DFT results

| compound | space group | case | theory | result | measured |
|---|---|---|---|---|---|
| orthorhombic intermetallic Nb2RhAu2(010) surface | Immm | slab thickness = 8.0 Å | r2SCAN | mean distance to the closest neighbouring atom 2.738 angstrom; geometric slab thickness excluding atomic radii 6.182 angstrom; shortest interatomic contact 2.651 angstrom | - |
| orthorhombic Ca2HFBrCl | I2_12_12_1 | - | r2SCAN+D3(BJ) | bulk modulus 32 GPa | - |
| trigonal intermetallic Pt7Au2(0001) surface | P-31m | slab thickness = 13.7 Å | HSE06 | computed band gap 0.00 eV | - |
| hexagonal InV4C2As(11-20) surface | P-6m2 | slab thickness = 4.5 Å | PET-OMat-S (machine-learned potential) | specific surface energy 2.10 J/m2 | - |
| CdI2-type SnSe2 | - | W substituting for Sn, on 1 of 9 sublattice sites | HSE06 | computed largest Eg near the Fermi energy 0.297 eV; computed energy gap between occupied and unoccupied states 0.000 eV | undoped SnSe2 (1T layered hexagonal (trigonal), P-3m1): band gap = 1.21 eV (77.6 K, scanning tunneling spectroscopy) |
| tetragonal BeSr3N2O | P4/mmm | Ga substituting for Be, on 1 of 4 sublattice sites | PBEsol | ΔE_sub 1.95 eV | - |
| Mn2Pt9Sn | P4/mmm | - | r2SCAN | electronic DOS in a window of about ±0.4 eV centered on the Fermi energy 0.654 states/eV per atom; spin polarisation near the Fermi level 17.89 %; maximum atom-resolved spin moment 4.171 μ_B | - |
| monoclinic Ba4SbS2 | P2_1/m | - | r2SCAN | unit cell dimension a 4.730 angstrom; lattice constant b 15.31 angstrom; lattice constant c 7.855 angstrom | - |
| hexagonal Sr2Zn2GeSn(11-20) surface | P-6m2 | slab thickness = 8.9 Å | r2SCAN | EA 3.13 eV | - |
| hexagonal perovskite CoRbCl3 | P6_3/mmc | - | r2SCAN+rVV10 | net spin moment 0.60 μ_B/atom | - |
| orthorhombic BeH2O2 | P2_12_12_1 | P substituting for O (site 2 of 2), on 1 of 16 sublattice sites | HSE06 | unit cell dimension a 4.845 angstrom; lattice constant b 4.671 angstrom; lattice constant c 7.223 angstrom; mean dopant–nearest-neighbour distance 1.406 angstrom; per-atom volume change ΔV/V0 11.25 % | - |
| tetragonal ZnAl2Se4 (zinc aluminum selenide) | I-42m | (101)-oriented surface, slab thickness = 14.6 Å | r2SCAN | specific surface energy 0.60 J/m2 | - |